With PBEsol, we obtain for K2FeF5 (P4/mmm) a net magnetization of 0.00 μB per atom.

Calculations on In2O3 (C2/m) (-3% biaxial strain in the (001) plane) with r2SCAN (remark: doubtful) yield a hole effective mass (harmonic mean over directions) of 1.891 mₑ.

With PBEsol, we obtain for La2Y3LuO9 (P3m1) a volume of 14.0 Å^3/atom.

Calculations on Nb2Co3Ge (P63/mmc) with r2SCAN yield a computed electronic band gap of 0.00 eV.

Calculations on Ba2AgTl4Al3 (P-4m2) with r2SCAN yield a computed electronic band gap of 0.00 eV.

With LDA, we obtain for CoNiCu3 (Imm2) a net magnetization of 0.35 μB per atom.

Calculations on CsPo (Pbam) (+2% biaxial strain in the (001) plane) with PBEsol yield a volume of 45.8 Å^3/atom.

With SevenNet-0 (machine-learned potential), we obtain for MgY2SiN4 (I-42m) (remark: without LO-TO splitting) a highest phonon wavenumber at q = 0 (without LO–TO splitting) of 696 cm^-1.

Calculations on SiO2 (P6322) with r2SCAN yield a volume of 15.8 Å^3/atom. As measured, SiO2 (P3221) has a volume of 12.55 Å³/atom (diffraction).

Calculations on PtHgF6 (R-3) with DD-RSH-CAM yield a computed smallest valence-to-conduction band gap at the same k-point of 6.120 eV.

Calculations on W5S6 (P-31c) with r2SCAN yield a crystallographic density Dx of 10.97 g cm⁻³, a mean nearest-neighbour distance of 2.403 angstrom, a lattice parameter along the a axis of 5.554 angstrom, a c of 12.60 angstrom and an average distance from the W site to its 6 nearest neighbors of 2.450 angstrom.

Calculations on Ni8AuInSn2 (P3m1) (at 16 GPa) with r2SCAN yield a volume of 12.4 Å^3/atom.

Calculations on CsYMnCl6 (P-31c) with BLYP yield a net magnetization of 0.56 μB per atom.

Calculations on ordered SnSe0.5Te0.5 (Pmn21) (+2.4% uniaxial strain along [100]) with TASK yield a hole effective mass (harmonic mean over directions) of 0.201 mₑ.

With rVV10, we obtain for C22H12S2 (P21) (+3% shear strain between [010] and [100]) (remark: doubtful: the cells may differ in a second way, such as a distortion that only some of them made, so their differences needn't come from the stated change) a computed smallest valence-to-conduction band gap at the same k-point of 1.347 eV.

With SevenNet-l3i5 (machine-learned potential), we obtain for Ga4AlBP4Sb2 (Cm) an enthalpy of formation of -0.23 eV per atom.

Calculations on PbTeWO6 (P3) with WC yield an enthalpy of formation of -1.61 eV per atom.

Calculations on Na2ZnSiSe4 (I-42m) with PBEsol yield an enthalpy of formation of -0.70 eV per atom.

With HSE06, we obtain for Zr2Ru3PtSi2Ge (Amm2) an enthalpy of formation of -0.87 eV per atom.

Calculations on Pt2RuAl4 (R3m) with MACE-MPA-0 (machine-learned potential) yield a C44 of 50.05 GPa, a νH of 0.341, a longitudinal sound velocity vl (polycrystalline) of 4.815 km s⁻¹, a polycrystalline transverse sound velocity of 2.368 km s⁻¹ and a θD from elastic constants of 318.8 K.

With r²SCAN+D3(BJ), we obtain for C10H10O4S2 (P-1) (at 4 GPa) a volume of 8.3 Å^3/atom. In the lab, C10H10O4S2 (P-1) at ambient pressure shows a volume of 10.29 Å³/atom (296 K, diffraction).

With RPA@r²SCAN, we obtain for WIrCu (I4mm) an enthalpy of formation of 0.10 eV per atom.

With HSE06, we obtain for AuPd2NiSn2 (P3m1) a compression modulus of 145 GPa.

Calculations on InNbO4 (C2/c) (on the lattice of BiNbO4) with r2SCAN yield an energy at which optical absorption first reaches 10 per micrometre of 3.295 eV, an optical reflectivity at a wavelength of 589 nm of 17.22 %, a RI at 589 nm of 2.419, a k at 589 nm of 0.000, a RI at 193 nm of 2.074 and a k at 193 nm of 1.242.

Calculations on Nb3CoFe2 (P4/mmm) with PBEsol yield a volume of 14.0 Å^3/atom.

Calculations on PbGe3Te4 (R3m) (at 2 GPa) with BEEF-vdW yield a volume of 30.5 Å^3/atom.

With HSE06, we obtain for NiPdAu2In (P3m1) a computed electronic band gap of 0.00 eV.

With SevenNet-l3i5 (machine-learned potential), we obtain for Cu3ZnTe4 (P-43m) a volume of 24.3 Å^3/atom.

Calculations on Sr2Cu3O5 (Immm) with r2SCAN (remark: doubtful: it includes the strain energy of another functional's geometry) yield an enthalpy of formation of -1.67 eV per atom.

Calculations on MnCo5Tl6 (Cmmm) with PBEsol yield a volume of 16.2 Å^3/atom.

Calculations on SiClF3 (Cmc21) (at 3 GPa) with MS0 yield a computed electronic band gap of 7.37 eV.

With r2SCAN, we obtain for Co2C (Pbcn) an average DOS within approximately ±0.4 eV of the Fermi level of 1.067 states/eV per atom, a G_Hill of 96.09 GPa, a modulus of elasticity (Hill average) of 259.7 GPa, a νH of 0.351, a longitudinal sound velocity vl (polycrystalline) of 7.188 km s⁻¹ and a polycrystalline transverse sound velocity of 3.440 km s⁻¹.